At the DFT (LDA) level, Ca4OF6 in P42/nmc (remark: doubtful) shows a reciprocal of the direction-averaged inverse hole effective mass of 8.179 m_0. At the PET-OMAD-S (machine-learned potential) level, the (010) As3 Br3 Ca2 Si2 surface in Cm (6.2-Å-thick slab) shows a surface formation energy of 0.05 J/m^2. At the DFT (LDA) level, WMo3S8 in P-6m2 shows a calculated largest gap near EF of 0.727 eV and a calculated E_gap (HOMO-LUMO) of 0.727 eV. At the DFT-HSE06 level, antiferrodistortive strontium titanate shows a calculated VBM–CBM gap of 3.33 eV. As measured, it has a band gap of 3.26 eV (perovskite, single crystal, 3 K, optical absorption). At the RPBE level, IrRhO4 in Cmmm shows a DOS near EF (about ±0.4 eV) of 0.523 states/eV per atom. According to PET-MAD-S 1.6+D3(BJ) (machine-learned potential), a neutral sulfur vacancy defect (VS) (site 3 of 4) in Mo3 S4 Se4 W1 in Cm (24 atoms per supercell, pure elements as reference) has a formation energy of 3.37 eV. At the PBE+D3(BJ) level, a sheet of WMoSe4 in Pm (2 layers) shows an avg. NN distance rNN of 2.533 Å, a thickness d from the bottommost to the topmost atom of 9.745 Å and an average spacing between adjacent layers of 6.383 Å. According to DFT-r2SCAN, a neutral S-on-Zr antisite in a sheet of ZrS2 (36-atom cell) (remark: doubtful) has an electron affinity (EA) of 5.04 eV.